Calculated properties

MACE-MPA-0 (machine-learned potential) run on CeYLi4In2 (P4/mmm, No. 123) finished: bulk modulus = 47 GPa
revTPSS run on Y6Ga2N (Fm-3m, No. 225) (remark: doubtful: it includes the strain energy of another functional's geometry) finished: formation energy = -0.7 eV per atom
MACE-MPA-0 (machine-learned potential) run on Rh4Ni2Pd3 (Immm, No. 71) finished: formation energy = 0.1 eV per atom
HSE run on HfSiO4 (hafnium silicate) (I4_1/amd, No. 141), -1% isotropic strain within the (001) plane finished: volume = 11 Å³ per atom [measured: unstrained HfSiO4 (I41/amd): volume = 10.73 Å³/atom (diffraction)]